Calculated properties

tetragonal In$_2$S$_3$, -1.5% (001) biaxial strain
functional: LDA
electron effective mass: 0.15 m_e

Au$_6$CdSe$_6$Zr in R3, under 6 GPa pressure
functional: PBEsol
remark: doubtful
cell length c: 19.47 Å

double perovskite Ba$_2$O$_6$TaY in Fm-3m, under 2.5 GPa pressure
functional: r²SCAN
cell parameter a: 8.414 Å
mass per unit volume: 7.143 g/cm^3
nearest-neighbor distance averaged over all atoms: 2.208 Å
average nearest-neighbor distance at the 6-coordinate Ta site: 1.986 Å
observed: Ba2O6TaY (Fm-3m) at ambient pressure: a = 8.435 Å (diffraction)

Al$_4$IrNiRu$_2$ in Pmm2
functional: PBEsol
formation energy: -0.77 eV per atom

NiRu$_2$Si$_6$ in Immm
functional: optB88-vdW
density of states within about 0.2 eV of the Fermi energy: 0.356 states/eV per atom

Au$_3$SiSn$_3$ in Cm
functional: r2SCAN+rVV10
density of states within about 0.2 eV of the Fermi energy: 0.334 states/eV per atom

GaLiSTe in Aem2
functional: PET-OMat-S (machine-learned potential)
bulk elastic modulus: 29 GPa

InSbSeTe in Ima2, with the lattice vectors of InGaTeSe
functional: r²SCAN
nearest-neighbor distance averaged over all atoms: 2.846 Å
average nearest-neighbor distance at the 4-coordinate Sb site: 3.167 Å

MgO$_3$SnZn in P3m1
functional: HSE06
calculated minimum direct band gap: 2.200 eV

anatase (O$_2$Ti), +3% equibiaxial strain in (001), other strain components zero
functional: r²SCAN
E(ε) − E(0): 30.25 meV/atom
mean in-plane normal stress in the tension-positive convention: 13.05 GPa

MgO$_3$Sn in Pm-3m
functional: PBE
frequency of the lowest Γ-point optical mode (negative values denote imaginary frequencies): -250.3 cm^-1

rocksalt BaSe in Fm-3m, under 1.5 GPa pressure
functional: r²SCAN
cell parameter a: 6.593 Å
mass per unit volume: 5.013 g/cm^3
nearest-neighbor distance averaged over all atoms: 3.296 Å
min. Ba–1NN distance: 3.296 Å
maximum distance from Ba to its first-shell neighbors: 3.296 Å
volumetric strain: -3.527 %
observed: BaSe (cubic, Fm-3m) at ambient pressure: a = 6.6 Å (298 K), density 5.02 g/cm³ (298 K)